formula  space group  functional  compression modulus [GPa]  experimental value
fluoroperovskite CaCsF₃  -  PBE  47  bulk modulus = 50.9 GPa (from measured elastic constants)
Hg₅CdSe₅S  Pm  Stillinger-Weber (force field)  54  -
Al₄AsP₂Sb  Cm  PET-OMat-S (machine-learned potential)  68  -
InGaSe2  P2/m  SevenNet-l3i5 (machine-learned potential)  43  -
Y4P2Se2S  P-42m  PET-MAD-S 1.6 (machine-learned potential)  50  -
HgCd₂S₃  P3m1  Stillinger-Weber (force field)  63  -
TiSiC₂  P3m1  PET-OMAD-S+D3(BJ) (machine-learned potential)  189  -
In₆P₄AsSb  Cm  PET-OMAD-S (machine-learned potential)  57  -
ZnHgTe2  P-4m2  PBEsol+D3(BJ)-ATM  51  -
Bi2InGaO6  R3  PBE  129  -
zinc-blende GaAs  F-43m  MACE-MPA-0 (machine-learned potential)  65  bulk modulus = 75 GPa (cubic)
Nb3AsP2  Imm2  SevenNet-l3i5 (machine-learned potential)  174  -
NaBiZr2O6  C2/m  SevenNet-l3i5 (machine-learned potential)  41  -
Al6P2NAs3  P31m  MACE-MPA-0 (machine-learned potential)  86  -
Au2CdInSn  P-6m2  SevenNet-l3i5 (machine-learned potential)  60  -
PtAl₅Th₂  Amm2  MACE-MPA-0 (machine-learned potential)  95  -
Al₅Ni₂  R-3m  EAM (force field)  116  -
In₄Se₃S  Pm-3m  PET-MAD-S 1.6 (machine-learned potential)  54  -
Ni2GeSi  Pmm2  MACE-MPA-0 (machine-learned potential)  157  -
Cs₄Br₃Cl  Im-3m  PBEsol  16  -
Na₄SeSO₈  F222  PBEsol  41  -
NbTaAsP  Cm  PET-OMAD-S (machine-learned potential)  177  -
Bi₄Sb₂Te₉  C2/m  PET-OMAD-S+D3(BJ) (machine-learned potential)  43  -
Zn₄MgS₅  R3m  PBE  66  -
Mg2GeSiN4  Pc  SevenNet-0 (machine-learned potential)  158  -
AlIn₂Sc₂N₅  C2/m  PET-OMat-S (machine-learned potential)  177  -
Bi₂Sb₂SeTe₅  C2/m  PET-MAD-S 1.6+D3(BJ) (machine-learned potential)  29  -
Ti₂N₂O  Cc  PBEsol  232  -
In4Sb3P  P-43m  PBE  42  -
HgCd₄Te₃Se₂  Imm2  PET-OMat-S+D3(BJ) (machine-learned potential)  43  -
CdGeN₂  P3m1  PET-OMAD-S (machine-learned potential)  127  -
chalcopyrite AlCuSe₂  -  PET-OMAD-S (machine-learned potential)  70  bulk modulus = 84 GPa (chalcopyrite)